First-principles data

- VSn₃S₅Se₃ [#6]: BEEF-vdW (remark: doubtful: it relaxed to a cell whose proportions differ from the given one's by over 8%) mean atomic volume 26 Å^3/atom
- layered perovskite Sr₂Nb₂O₇ [#36]: SevenNet-0 (machine-learned potential) mean atomic volume 14 Å^3/atom; vs experimental value: volume = 13.58 Å³/atom (diffraction)
- ordered Mg₀.₂₅Zn₀.₇₅Se₀.₇₅Te₀.₂₅ [#38]: DFT-PBEsol mean atomic volume 25 Å^3/atom
- CGeSi4 [P3m1]: DFT-HSE06 mean atomic volume 17 Å^3/atom
- La₂CdSi [#225]: r2SCAN+D3(BJ) mean atomic volume 27 Å^3/atom
- Sb₃Se₂ [#166], (0001)-plane biaxial strain: -3.6%: DFT-r2SCAN mean atomic volume 28 Å^3/atom
- ordered LiIn₀.₅Al₀.₅S₂ [#82]: DFT (LDA) mean atomic volume 20 Å^3/atom
- Ag4Au2TaNbS8 [P-4m2]: PET-MAD-S 1.6 (machine-learned potential) mean atomic volume 27 Å^3/atom
- TiPd₇ [#139], (100)-plane biaxial strain: +1.2%: DFT-r2SCAN mean atomic volume 15 Å^3/atom
- Pd₂CuSn₄ [#166], at 1 GPa: BEEF-vdW mean atomic volume 22 Å^3/atom
- Y₃GaSe₂ [#71], (001)-plane biaxial strain: +1%: HSE03 mean atomic volume 25 Å^3/atom
- Ti₂N₂O [#139]: WC mean atomic volume 14 Å^3/atom
- Ta₅W [#2]: DFT-PBEsol mean atomic volume 17 Å^3/atom
- zinc-blende MgS: SOGGA11 mean atomic volume 24 Å^3/atom; vs experimental value: MgS (Fm-3m): volume = 17.61 Å³/atom (diffraction)
- SrNi₂Si₂ [#139]: MS0 mean atomic volume 17 Å^3/atom
- KB3S5 [P1]: mBEEF mean atomic volume 21 Å^3/atom
- orthorhombic Cu₂GeSe₃: vdW-DF2 mean atomic volume 25 Å^3/atom; vs experimental value: Cu2GeSe3 (Cc): volume = 21.48 Å³/atom (293 K, diffraction)
- BaCdGa₂Al [#119]: DFT-r2SCAN mean atomic volume 24 Å^3/atom
- BaSrSi [#216]: LC-ωPBE mean atomic volume 40 Å^3/atom
- V5Pt [P-1]: MACE-MPA-0 (machine-learned potential) mean atomic volume 14 Å^3/atom
- InGa₂P₂As [#119], (001)-plane biaxial strain: +1.2%: PET-OMat-S (machine-learned potential) mean atomic volume 24 Å^3/atom
- Gadox (Gd₂O₂S): SevenNet-0 (machine-learned potential) mean atomic volume 17 Å^3/atom; vs experimental value: volume = 17.15 Å³/atom (293 K, diffraction)
- Mo₃Rh₂Co [#187], at 2 GPa: PET-OMat-S (machine-learned potential) mean atomic volume 14 Å^3/atom
- ordered Ga₀.₂Al₀.₈As₀.₆Sb₀.₄ [#160]: PET-OMat-S (machine-learned potential) mean atomic volume 26 Å^3/atom
- ordered ZnSn₀.₅Si₀.₅P₂ [#82]: MS-B86bl mean atomic volume 21 Å^3/atom
- Cs₂SCl₆ [#225]: SCAN mean atomic volume 30 Å^3/atom
- SrO₂ [#63]: DFT-r2SCAN mean atomic volume 17 Å^3/atom; vs experimental value: SrO2 (I4/mmm): volume = 13.76 Å³/atom (diffraction)
- YWN₃ [#161], at 2.5 GPa: DFT-PBEsol mean atomic volume 12 Å^3/atom
- ordered Mg₀.₄Zn₀.₆O [#166]: rigid-ion Morse (force field) mean atomic volume 9 Å^3/atom
- Mg₃Sc₃Rh₂ [#189]: r2SCAN+rVV10 mean atomic volume 20 Å^3/atom
- ordered CuIn₀.₅Ga₀.₅S₂ [#82]: DFT-HSE06 mean atomic volume 20 Å^3/atom
- CaIrRh [#74]: DFT-r2SCAN mean atomic volume 18 Å^3/atom